Simulation summary

Cs2PdS2 (Cmc21) (under biaxial strain of -1.2% in the (100) plane) was studied in GGA-PBEsol, where its volume equals 28.3 A^3/atom.
Sn2HfSiO6 (R3) was studied in r2SCAN+rVV10, where its electron effective mass m* equals 0.95 m_e.
Au8Zn3 (C2/m) was studied in r2SCAN meta-GGA, where its bulk modulus B equals 137 GPa.
Within HSE06 hybrid DFT, Cs2RbTl3I6 (C2/m) is found to have a shortest bond length from Cs to its first coordination sphere of 3.835 Å and a first-shell Cs bond distance (max.) of 3.842 Å.
Within mBEEF, TiCo8 (I4/mmm) (remark: doubtful) is found to have a density of states N(E) averaged over approximately EF ± 0.2 eV of 0.630 states/eV per atom, a spin polarization near the Fermi level of -60.07 % and a largest on-site spin moment of 1.650 μ_B.
Within SevenNet-l3i5 (machine-learned potential), CaBi2NbO6 (R3) is found to have a volume of 15.1 A^3/atom.
lithium aluminate (P63/mmc) (at 8 GPa) was studied in r2SCAN meta-GGA, where its directionally averaged hole effective mass (harmonic mean) equals 1.239 m_e.
Within PET-MAD-S 1.6 (machine-learned potential), TaWTi3C5 (R3m) is found to have a G_VRH of 164.2 GPa, a modulus of elasticity (Hill average) of 402.4 GPa, a C11 of 454.4 GPa, a C12 of 122.0 GPa, a C13 of 156.4 GPa and a C33 of 421.7 GPa.
Within PET-MAD-S 1.6 (machine-learned potential), Hg3HfSe2Br6 (P21/c) is found to have a volume of 30.9 A^3/atom.
Within HSE06 hybrid DFT, Ca3NiVO6 (R-3c) (remark: doubtful: the run may have ended in a false, metastable or unconverged electronic or spin state) is found to have a net magnetization of 0.09 μB/atom.
Within r2SCAN+rVV10, Fe2Ni9Si (P4/mmm) is found to have a density of states N(E) averaged over approximately EF ± 0.4 eV of 0.578 states/eV per atom, a spin polarization near the Fermi level of -48.48 % and a largest on-site spin moment of 3.227 μ_B.
SrHgGeSe4 (Ama2) (at 2 GPa) was studied in r2SCAN meta-GGA, where its lattice parameter a equals 10.71 Å, its length of lattice vector b equals 10.62 Å, its c-axis length equals 6.658 Å, its density equals 5.936 g/cc, its mean nearest-neighbour distance equals 2.492 Å and its shortest bond length from Sr to its first coordination sphere equals 3.134 Å. Experimentally, SrHgGeSe4 (Ama2) has a = 10.838, b = 10.746, c = 6.638 Å (293 K, X-ray diffraction, on the paper's own axes). Experimentally, SrHgGeSe4 (orthorhombic, Ama2) at ambient pressure has a density of 5.814 g/cm³ (153 K, calculated from the unit cell).
C4H8N2OS (P21/c) (at 2 GPa) was studied in rVV10, where its volume equals 8.5 A^3/atom. Measurements on C4H8N2OS (P21/c) at ambient pressure find a volume of 10.29 Å³/atom (298 K, diffraction).
Na2PbSiSe4 (I-42m) was studied in LAK (remark: doubtful), where its electron effective mass m* equals 0.59 m_e.
WTi2Si2C5 (R3m) was studied in DFT-LDA, where its density of states N(E) averaged over approximately EF ± 0.2 eV equals 0.340 states/eV per atom.
Within MACE-MPA-0 (machine-learned potential), Pb3CdSe4 (P4/mmm) (under biaxial strain of -2% in the (100) plane) is found to have an energy relative to the unstrained structure of 5.876 meV atom⁻¹ and a mean in-plane normal stress in the tension-positive convention of -1.677 GPa.
Within PBEsol+DMFT, CaCu3O4 (Cmmm) ([010] axis strained uniaxially by -0.5%) is found to have a theoretical Eg of 0.00 eV.
Within GGA-PBEsol, Al2Te3 (Imm2) is found to have a directionally averaged hole effective mass (harmonic mean) of 0.638 m_e.
Within SevenNet-0 (machine-learned potential), Ti3NbFe2 (P4/mmm) (remark: without LO-TO splitting) is found to have a top zone-centre optical mode of 277 cm^-1.
Within rev-vdW-DF2, Si9C7 (R3m) is found to have a volume of 11.7 A^3/atom.
Within SevenNet-0 (machine-learned potential), Na2LaYS4 (P2/m) is found to have a G_VRH of 21.13 GPa, a modulus of elasticity (Hill average) of 54.35 GPa, a ν (Hill average) of 0.286, a polycrystalline longitudinal elastic wave velocity vl of 4.548 km s⁻¹, a speed of sound (shear waves, polycrystal) of 2.489 km s⁻¹ and a θD^el of 284.6 K.
Zn5SeTe4 (I-4m2) was studied in HSE06 hybrid DFT, where its volume equals 27.8 A^3/atom.
KAuPSe3 (C2/m) ([100] axis strained uniaxially by -1.2%) was studied in HSE06 hybrid DFT, where its lattice parameter a equals 12.35 Å, its length of lattice vector b equals 7.418 Å, its c-axis length equals 8.161 Å, its density equals 4.892 g/cc, its mean nearest-neighbour distance equals 2.436 Å and its shortest bond length from Se to its first coordination sphere equals 2.133 Å. Experiment gives KAuPSe3 (C2/m) a = 12.289, b = 7.21, c = 8.107 Å (single crystal, 298 K, single-crystal X-ray diffraction, on the paper's own axes).
Within GGA-PBEsol, ordered Mg0.5Zn0.5SnTe2 (P2/m) is found to have a G_VRH of 22.78 GPa, a modulus of elasticity (Hill average) of 59.52 GPa, a ν (Hill average) of 0.307, a polycrystalline longitudinal elastic wave velocity vl of 3.600 km s⁻¹, a speed of sound (shear waves, polycrystal) of 1.901 km s⁻¹ and a θD^el of 209.4 K.